Q: What does DFT (PBE) give for YAlN2 in C2/m, no. 12 (remark: doubtful)?
A: The directional harmonic mean hole mass ⟨1/m_h*⟩⁻¹ is 1.059 m_e.

Task: estimate the GW (G0W0 from PBE) result for PbSiP2 in P3m1, no. 156.
Answer: theoretical direct band gap 1.444 eV

Task: estimate the LAK result for GeSc2SeTe3 in Imm2, no. 44 (+1.6% uniaxial deformation along [010], cell otherwise fixed).
Answer: theoretical direct band gap 0.730 eV

Q: What does DFT (PBE) give for MnB2ZrO6 in R-3, no. 148 (in the MgB2ZrO6 lattice)?
A: The largest atomic spin magnetic moment is 4.485 Bohr magnetons.

Task: estimate the DFT (PBEsol) result for ordered Hg0.5Cd0.5Se in P3m1, no. 156 (in the HgMgSe2 lattice).
Answer: softest optical mode frequency at q = 0 (negative if unstable) 18.44 cm⁻¹

Q: What does rev-vdW-DF2 give for trigonal Ge2Sb2Te5 (+3.6% [0001]/[1-100] shear strain)?
A: The theoretical E_gap is 0.23 eV.
As measured, unstrained Ge2Sb2Te5 (hexagonal, P-3m1) has an optical gap of 0.5 eV.

Task: estimate the r2SCAN+D3(BJ) result for realgar (AsS) in P2_1/c, no. 14 (+1.8% [010]/[001] shear strain).
Answer: directional harmonic mean hole mass ⟨1/m_h*⟩⁻¹ 1.177 m_e, E(ε) − E(0) 0.339 meV atom⁻¹ and tangential stress 0.233 GPa

Task: estimate the DFT-LDA result for Sb4AlGaN3P3 in P3m1, no. 156 (in the In4AlGaN3P3 lattice).
Answer: mean NN distance 2.214 angstrom and average distance from the Sb site to its first coordination shell 2.406 angstrom

Task: estimate the PBE+D3(BJ) result for Hg2STe in P3m1.
Answer: softest optical mode frequency at q = 0 (negative if unstable) 10.44 cm⁻¹

Task: estimate the DFT (PBEsol) result for Sc2Te3 in C2/c, no. 15.
Answer: unit-cell parameter b 7.283 angstrom, c-axis length 7.473 angstrom, mass per unit volume 6.276 g cm⁻³, mean NN distance 2.895 angstrom, lattice parameter β (conventional cell) 109.2 ° and minimum first-shell distance around Sc 2.890 angstrom
Measurements on Sc2Te3 (Sc2Te3 type, rhombohedral, R-3m) find a density of 5.26 g/cm³ (298 K).

Task: estimate the HSE06@PBE result for BiSb3Se2Te4 in Cm, no. 8 ((001) plane strained biaxially by +1.6%) (remark: doubtful: the gap is so narrow that the bands may be crossed or inverted).
Answer: theoretical direct band gap 0.152 eV

Task: estimate the EAM (force field) result for NiAl7 in P-6m2, no. 187 ((0001) plane strained biaxially by +1.5%).
Answer: E(ε) − E(0) 2.935 meV atom⁻¹ and mean in-plane stress σ_∥ (positive = tensile) 1.882 GPa

Q: What does DFT (PBE) give for CoNiGeSi in Pm (-2.4% uniaxial strain along [100])?
A: The density of states N(E) averaged over approximately E_F ± 0.2 eV is 0.316 states/eV per atom, the E(ε) − E(0) is 2.042 meV atom⁻¹ and the σ (uniaxial, tension positive) is -2.329 GPa.

Task: estimate the r2SCAN meta-GGA result for LaCN in C2/m.
Answer: mean distance d_avg of the 4 nearest atoms from the La site 2.530 angstrom

Q: What does WC give for rock-salt VN in Fm-3m, no. 225?
A: The incompressibility is 339 GPa.
When VN (Fm-3m) is measured, the bulk modulus is 268 GPa (single crystal, film, Voigt-Reuss-Hill average of measured single-crystal elastic constants).

Task: estimate the WC result for ordered Ta0.5Nb0.5P in P-6m2, no. 187 (at 3 GPa).
Answer: atomic volume 15.7 Å³ per atom